Computed values

Within DFT (PBE), NaAgClBr (space group R3m, rhombohedral) (+3% isotropic strain within the (0001) plane) (remark: without LO-TO splitting) is found to have a highest-frequency Γ mode without LO–TO splitting of 146 cm-1.
Ga2PSb (space group P-4m2, tetragonal) (+2% isotropic strain within the (001) plane) was studied in PET-OMAD-S (machine-learned potential), where its average volume per atom equals 24.5 Å3/atom.
Pd6GeSi2 (space group P-6, hexagonal) was studied in SevenNet-0 (machine-learned potential), where its incompressibility equals 155 GPa.
GeCSe4 (space group C2/m) (at 3 GPa) was studied in DFT (PBEsol), where its first-shell Se bond distance (max.) equals 2.599 Å and its relative volume change equals -16.26 %.
Ru3Rh (space group Pm-3m, cubic) (+3% isotropic strain within the (110) plane) was studied in optB86b-vdW, where its average volume per atom equals 14.2 Å3/atom.
Within LAK, HfS2 (space group P63mc, hexagonal) (remark: doubtful: it includes the strain energy of another functional's geometry) is found to have a formation enthalpy of -1.83 eV/atom.
Within PET-OMAD-S (machine-learned potential), 2H-GaSb (under biaxial strain of -3% in the (10-10) plane, other dimensions fixed) is found to have a lowest zone-centre optic mode frequency (negative when imaginary) of 32.68 cm-1.
Within PET-OMat-S (machine-learned potential), LaZn2GaAs (space group P4/nmm, tetragonal) is found to have a stiffness matrix element C44 of 29.66 GPa, a ν_VRH of 0.352, a longitudinal sound speed in the polycrystalline material of 3.800 km s⁻¹, an aggregate shear-wave velocity V_S of 1.815 km s⁻¹ and a Θ_D (elastic) of 221.8 K.
An isolated sheet of HfSe2 was studied in DFT (PBE), where its electron affinity equals 4.94 eV.
Sb (space group Im-3m, cubic) was studied in PBE+D3(BJ), where its average volume per atom equals 25.8 Å3/atom. As measured, Sb (R-3m) has a volume of 29.99 Å³/atom (78 K, diffraction).
ZrTa2C3 (space group C2/m) (C2/m order) was studied in DFT (PBE), where its average volume per atom equals 11.8 Å3/atom.
Within DFT (PBEsol), In6AlP3Sb4 (space group R3m, rhombohedral) (P = 1 GPa) is found to have a lowest zone-centre optic mode frequency (negative when imaginary) of 21.33 cm-1.
Within DFT (PBE), Mg5Se2Te3 (space group R3m) is found to have a formation enthalpy of -1.00 eV/atom.
Within DFT (PBEsol), TiRuPd2Si8 (space group Cmmm) (at 12 GPa) is found to have a near-Fermi-level density of states (DOS, window half-width ≈ 0.4 eV) of 0.338 states/eV per atom.
Within DFT (PBE), FeCoGeSi (space group P21, monoclinic) (remark: doubtful) is found to have a near-Fermi-level density of states (DOS, window half-width ≈ 0.2 eV) of 0.348 states/eV per atom and a degree of spin polarisation around E_F of -48.72 %.
WMo3N4 (space group P-6m2) was studied in r2SCAN meta-GGA, where its near-Fermi-level density of states (DOS, window half-width ≈ 0.2 eV) equals 0.327 states/eV per atom.
Bi8Se3S (space group P3m1, trigonal) was studied in PBE+D3(BJ), where its length of lattice vector a equals 4.155 Å, its cell length c equals 23.90 Å, its volumetric mass density equals 9.018 g cm⁻³ and its average nearest-neighbor distance equals 3.003 Å.
ThCr2Si2-type LaPd2As2 (-2% isotropic strain within the (001) plane) was studied in PET-OMAD-S (machine-learned potential) (remark: without LO-TO splitting), where its highest-frequency Γ mode without LO–TO splitting equals 229 cm-1.
Within GFN1-xTB (tight binding), h-BN (space group P63/mmc) (+2.25% shear strain between [1-100] and [11-20]) is found to have a lowest zone-centre optic mode frequency (negative when imaginary) of 18.32 cm-1.
Within DFT-LDA, Ag3Cu3Sn2 (space group Amm2, orthorhombic) (under biaxial strain of +1.6% in the (001) plane, other dimensions fixed) is found to have a near-Fermi-level density of states (DOS, window half-width ≈ 0.2 eV) of 0.275 states/eV per atom.
Within DFT (PBEsol), InAlN2 (space group R3m) (remark: without LO-TO splitting) is found to have a highest-frequency Γ mode without LO–TO splitting of 717 cm-1.
InBPSb (space group R3m, rhombohedral) (P = 3 GPa) was studied in DFT (PBEsol), where its lowest zone-centre optic mode frequency (negative when imaginary) equals 58.62 cm-1.
Within HSE06@PBE, SnGeO4 (space group P21/c, monoclinic) (under biaxial strain of +1% in the (001) plane, other dimensions fixed) is found to have a calculated E_g (direct) of 2.619 eV.
Within DFT (PBE), TaMo3C4 (space group Pm-3m) is found to have an average volume per atom of 10.6 Å3/atom.